We ran PET-OMat-S (machine-learned potential) on NiCo2S4 in Fd-3m (+3% uniaxial strain along [001]) and found that its volume is 14.7 Å³/atom.

Measurements on SnF2 (P212121) find a volume of 18.11 Å³/atom (diffraction). We ran PBE on beta-SnF2 and found that its volume is 19.8 Å³/atom.

We ran PBE+D3(BJ) on NbPtS4 in P2/m, No. 10 (at 0.5 GPa) and found that its volume is 18.6 Å³/atom.

When WCrO6 in P21, No. 4 is calculated with PET-OMat-S (machine-learned potential), the volume is 13.5 Å³/atom.

We ran MS2 on TaW in R-3m and found that its volume is 17.0 Å³/atom.

When Zn2SiO4 (R-3) is measured, the volume is 12.42 Å³/atom (diffraction). When Zn2SiO4 in I4/mmm, No. 139 is calculated with rigid-ion Morse (force field), the volume is 9.5 Å³/atom.

We ran PBEsol on HfV in P-6m2, No. 187 (at 5 GPa) and found that its volume is 17.2 Å³/atom.

When Ta2CN in Imm2 (Imm2 order with 62% unlike pairs) is calculated with r²SCAN, the volume is 11.1 Å³/atom.

When CuGaAsCl in I212121 (at 2 GPa) is calculated with PBE, the volume is 22.0 Å³/atom.

We ran PBE on NbSi3C4 in P3m1, No. 156 and found that its volume is 11.4 Å³/atom.

We ran r²SCAN on Hf3ZrO8 in P1, No. 1 and found that its volume is 11.5 Å³/atom.

When WC-type TaAs (biaxially strained by +3% in the (0001) plane) is calculated with rSCAN, the volume is 18.0 Å³/atom.

We ran PBEsol on Pb2SnTiO6 in Fm-3m, No. 225 (biaxially strained by -2.25% in the (001) plane) and found that its volume is 12.4 Å³/atom.

When PbC in R-3m, No. 166 is calculated with PBEsol, the volume is 20.8 Å³/atom.

In the lab, unstrained Y2Si2O7 (C2/m) shows a volume of 12.92 Å³/atom (280 K, diffraction). When β-Y2Si2O7 (biaxially strained by -1.6% in the (100) plane) is calculated with PBE, the volume is 13.1 Å³/atom.

When MnAs (Pnma) is measured, the volume is 16.73 Å³/atom (diffraction). We ran PET-OMat-S (machine-learned potential) on MnAs in Fm-3m, No. 225 and found that its volume is 17.2 Å³/atom.

When Mg2CdHgTe4 in Cm, No. 8 (biaxially strained by +1.5% in the (001) plane) is calculated with MACE-MPA-0 (machine-learned potential), the volume is 36.3 Å³/atom.

We ran RPBE on GaVC2 in P63mc, No. 186 and found that its volume is 12.4 Å³/atom.

We ran MACE-MPA-0 (machine-learned potential) on Fe4CoPtNi4 in Pm (+1.5% biaxial strain in the (001) plane) and found that its volume is 12.2 Å³/atom.

When BaSrTi2O6 in Pm (+2.25% uniaxial strain along [010]) is calculated with PET-OMAD-S (machine-learned potential), the volume is 12.4 Å³/atom.

In the lab, WP (Pnma) shows a volume of 14.39 Å³/atom (diffraction). When WP in P-6m2, No. 187 is calculated with PBE, the volume is 14.7 Å³/atom.

When WMoO6 in P4mm, No. 99 (biaxially strained by +1% in the (001) plane) is calculated with LDA, the volume is 13.8 Å³/atom.

Experiment gives Cu2CdSnSe4 (I-42m) a volume of 24.26 Å³/atom (diffraction). We ran PBE+D3(BJ) on stannite Cu2CdSnSe4 in I-42m, No. 121 and found that its volume is 24.5 Å³/atom.

We ran PBE on MnCoPd3Ni3 in P4mm, No. 99 (uniaxially strained by +2% along [001]) and found that its volume is 13.1 Å³/atom.